Benchmark for UNTe (P4/nmm)

Lattice constant a. Calculations give 3.907 Å with rVV10. Experiment gives 3.958 Å (PbFCl type, X-ray diffraction).

Volume. Calculations give 20.39 Å³/atom with r2SCAN+rVV10, 20.33 Å³/atom with r2SCAN+D3(BJ), 21.66 Å³/atom with rVV10, 21.16 Å³/atom with DFT (PBE) and 21.89 Å³/atom with DFT (r2SCAN). In the lab it is 19.16 Å³/atom (diffraction) and 19.60 Å³/atom (diffraction).

Lattice constant c. Calculations give 8.512 Å with rVV10. Measurements give 7.617 Å (PbFCl type), 7.495 Å (diffraction) and 7.63 Å (PbFCl type, X-ray diffraction).

Density. Calculations give 10.31 g/cm³ with r2SCAN+rVV10, 9.93 g/cm³ with DFT (PBE), 9.704 g/cm³ with rVV10 and 9.6 g/cm³ with DFT (r2SCAN). Measurements give 10.24 g/cm³ (PbFCl type, measured directly, not X-ray density, direct density measurement).